Simulation summary

According to DFT-LDA, Zr2HfTiO8 [P1] has an atomic volume of 10.8 Å^3/atom.
According to GGA-PBE, HfZrO4 [P-4m2] has an atomic volume of 11.4 Å^3/atom.
At the GGA-PBEsol level, zinc silicon nitride (ZnSiN2) [P-6m2] shows an atomic volume of 10.0 Å^3/atom.
At the rev-vdW-DF2 level, Hf2Si3C4Ge [R3m] shows an atomic volume of 13.7 Å^3/atom.
According to GGA-PBE, BaCaTi2O6 [P4mm] (+1% [110] uniaxial strain) has an atomic volume of 12.9 Å^3/atom.
At the MACE-MPA-0 (machine-learned potential) level, In2GaAlO6 [Cm] shows an atomic volume of 12.5 Å^3/atom.
At the Stillinger-Weber (force field) level, ordered Cd0.5Zn0.5Se [P3m1] shows an atomic volume of 25.1 Å^3/atom.
According to PBE+D3(BJ), Al4B4N4As3P [P-6m2] (+4.5% biaxial strain parallel to (0001)) has an atomic volume of 15.9 Å^3/atom.
At the GGA-PBEsol level, shandite Ni3Pb2S2 (+1.5% biaxial strain parallel to (0001)) shows an atomic volume of 17.5 Å^3/atom. Experimentally, unstrained Ni3Pb2S2 (R-3m) has a volume of 17.51 Å³/atom (diffraction).
At the GGA-PBEsol level, zinc-blende Si0.5Ge0.5 [F-43m] shows an atomic volume of 21.2 Å^3/atom.
According to RPBE, CdHgZn2Se4 [P3m1] (+1% biaxial strain parallel to (11-20)) has an atomic volume of 28.8 Å^3/atom.
According to RPBE, RuCo2Pt3Ni2 [P4mm] has an atomic volume of 13.4 Å^3/atom.
According to r2SCAN meta-GGA, LaAgOS [P3m1] has an atomic volume of 22.1 Å^3/atom. Experimentally, LaAgOS (P4/nmm) has a volume of 18.53 Å³/atom (diffraction).
According to GGA-PBEsol, fluorite-type lutetium dihydride (+0.75% biaxial strain parallel to (110)) has an atomic volume of 10.3 Å^3/atom. Experimentally, unstrained LuH2 (Fm-3m) has a volume of 10.62 Å³/atom (diffraction).
At the SevenNet-0 (machine-learned potential) level, V2CO [P-6m2] (remark: doubtful: it relaxed to a cell whose proportions differ from the given one's by over 8%) shows an atomic volume of 10.4 Å^3/atom.
At the GGA-PBE level, Sc2Mo2MnGe3 [Ibam] shows an atomic volume of 16.2 Å^3/atom.
According to r2SCAN meta-GGA, CoNi [P63/mmc] has an atomic volume of 10.6 Å^3/atom.
At the rev-vdW-DF2 level, Ge4SSeTe2 [Pm] shows an atomic volume of 25.5 Å^3/atom.
According to GGA-PBEsol, LiTi8O13 [R-3] (under 4 GPa pressure) has an atomic volume of 10.5 Å^3/atom.
At the GGA-PBE level, EuCo2Al9 [P6/mmm] shows an atomic volume of 17.4 Å^3/atom. As measured, it has a volume of 17.40 Å³/atom (293 K, diffraction).
At the DFT-LDA level, CuPH4 [Cmmm] shows an atomic volume of 7.7 Å^3/atom.
According to PBE+U, K2NiGe2O6 [C2221] has an atomic volume of 16.2 Å^3/atom.
According to SevenNet-l3i5+D3(BJ) (machine-learned potential), Nb2Mo2O11 [R-3m] has an atomic volume of 16.0 Å^3/atom.
At the PET-OMAD-S (machine-learned potential) level, MgSiSb2 [Pna21] shows an atomic volume of 29.9 Å^3/atom.
At the MACE-MPA-0+D3(BJ) (machine-learned potential) level, CuSbCl4 [P2/m] shows an atomic volume of 24.3 Å^3/atom.
At the PET-OMat-S (machine-learned potential) level, A-type Y2O3 [P-3m1] (-0.5% biaxial strain in the (0001) plane) shows an atomic volume of 13.7 Å^3/atom. In experiments on unstrained Y2O3 (Ia-3), the volume is 14.87 Å³/atom (diffraction).
At the SevenNet-0 (machine-learned potential) level, InBP2 [P-4m2] (+1% biaxial strain parallel to (001)) shows an atomic volume of 17.8 Å^3/atom.
At the PET-OMAD-S (machine-learned potential) level, zirconium carbosulfide MAX phase [P63/mmc] (+1.2% biaxial strain parallel to (11-20)) shows an atomic volume of 15.3 Å^3/atom. Measurements on unstrained Zr2CS (P63/mmc) find a volume of 15.12 Å³/atom (diffraction).
According to GFN1-xTB (tight binding), monoclinic titanium monoxide (remark: doubtful: it relaxed to a cell whose proportions differ from the given one's by over 8%) has an atomic volume of 10.8 Å^3/atom. When it is measured, the volume is 10.80 Å³/atom (diffraction).
At the MACE-MPA-0 (machine-learned potential) level, filled skutterudite LaFe4P12 shows an atomic volume of 14.1 Å^3/atom. In the lab, it shows a volume of 14.13 Å³/atom (diffraction).
According to SevenNet-l3i5 (machine-learned potential), MgZnSnO4 [Imma] has an atomic volume of 11.9 Å^3/atom.
At the WC level, ordered GaP0.75Sb0.25 [Amm2] shows an atomic volume of 22.5 Å^3/atom.